Simulation summary

[HSE06] Sc2CdO4 [#160]: computed VBM–CBM gap = 3.7 eV
[r2SCAN] CsNaSeF6 [P312], -2% biaxial strain in the (0001) plane: computed VBM–CBM gap = 4.9 eV
[r2SCAN] TaRu3 [#139], on the lattice of WRu3: computed VBM–CBM gap = 0.0 eV
[DD-RSH-CAM] Ba3Sb2 [#164], on the lattice of Ba3Bi2: computed VBM–CBM gap = 0.9 eV
[HSE06] Ga2AsSb [#8], +3% uniaxial strain along [100], other dimensions held: computed VBM–CBM gap = 0.5 eV; vs expt.: unstrained GaAs0.5Sb0.5 (alloy, F-43m): band gap = 0.81 eV
[DD-RSH-CAM] Cd2HgZnSe4 [#156]: computed VBM–CBM gap = 1.3 eV
[HSE06] La2NiO2 [#139], on the lattice of La2NiN2: computed VBM–CBM gap = 0.0 eV
[GW (G₀W₀@PBE)] fluorite-type SrCl2 [#225], -4.5% biaxial strain in the (001) plane, other dimensions held: computed VBM–CBM gap = 7.7 eV; vs expt.: unstrained SrCl2 (Fm-3m): band gap = 7.5 eV (Cl K and L2)
[HISS+SOC] HfZr4Zn [P4/mmm]: computed VBM–CBM gap = 0.0 eV
[PBEsol] GeSi2 [#141], +2.4% biaxial strain in the (001) plane (remark: doubtful: the gap is so narrow that the bands may be crossed or inverted): computed VBM–CBM gap = 0.0 eV
[HSE06] CsN3 [#123]: computed VBM–CBM gap = 4.9 eV
[B3PW91] B2NP [#122], -3.6% biaxial strain in the (001) plane, other dimensions held: computed VBM–CBM gap = 3.5 eV
[HSE06] K2PtSe2 [#36], on the lattice of K2PtS2: computed VBM–CBM gap = 2.2 eV
[HSE06] In2AsSb [#8]: computed VBM–CBM gap = 0.2 eV; vs expt.: InAs0.50Sb0.50 (alloy, zinc blende, F-43m): band gap = 0.11 eV (film, 5 K, magneto-infrared transmission)
[HSE06] SrIn2PbCl6 [R3]: computed VBM–CBM gap = 4.3 eV
[r2SCAN] W3Cu2 [#139]: computed VBM–CBM gap = 0.0 eV
[HSE06] Lu3ScN2O3 [#8]: computed VBM–CBM gap = 3.2 eV
[PBEsol+U] SrTaNO2 [#108]: computed VBM–CBM gap = 1.2 eV; vs expt.: SrTaNO2 (perovskite, I4/mcm): optical gap = 2.1 eV (powder, from absorption onset wavelength, diffuse reflectance)
[HSE06] InAlN2 [#156]: computed VBM–CBM gap = 2.2 eV; vs expt.: Al0.5In0.5N (alloy, wurtzite, P63mc): optical gap = 2.56 eV (film, sputtered on sapphire, degenerate n-type 10^20-10^21 cm-3, Burstein-Moss shifted)
[AM05] SiGe [#69], -1.5% biaxial strain in the (001) plane: computed VBM–CBM gap = 0.0 eV; vs expt.: Si0.5Ge0.5 (alloy, amorphous): optical gap = 1.43 eV (film, hydrogenated a-Si,Ge:H, about 50 at.% Ge, magnetron sputtered, Tauc plot)
[SCAN0] AlGaN2 [#65]: computed VBM–CBM gap = 5.4 eV
[HSE06] Cu6SnSb [Fm-3m], on the lattice of Rh6SnSb: computed VBM–CBM gap = 0.0 eV
[r²SCAN+D3(BJ)-ATM+SOC] HfZrV2Sn2 [#63]: computed VBM–CBM gap = 0.0 eV
[TM] InSb [#87], on the lattice of InBi: computed VBM–CBM gap = 0.0 eV; vs expt.: unstrained InSb (F-43m): band gap = 0.16 eV
[CAM-B3LYP] Ba4SeTe3 [#65]: computed VBM–CBM gap = 5.1 eV
[HISS] MgGaAlSeS2Te [#1]: computed VBM–CBM gap = 3.4 eV
[DD-RSH-CAM] TiO2-II: computed VBM–CBM gap = 5.1 eV; vs expt.: TiO2 (Pbcn): optical gap = 3.18 eV (nanostructure, roughly, taken as an indirect gap, at an unstated temperature, by EELS and diffuse reflectance, on a nanocrystalline powder)
[HSE06] SrAl2SnO6 [#148]: computed VBM–CBM gap = 5.6 eV
[M06-SX] RbK3Zn2As2H2 [#6], -1.2% uniaxial strain along [001]: computed VBM–CBM gap = 2.3 eV
[HSE06] Sr8RuRh3 [#221]: computed VBM–CBM gap = 0.0 eV
[HSEsol] γ-InSe [#160], -3% biaxial strain in the (0001) plane: computed VBM–CBM gap = 1.6 eV; vs expt.: unstrained InSe (γ, R3m): band gap = 1.25 eV (single crystal, 298 K, PL peak energy, exfoliated multilayer flake about 20 nm thick, photoluminescence)
[HSE06] AgAuIn2 [Amm2]: computed VBM–CBM gap = 0.0 eV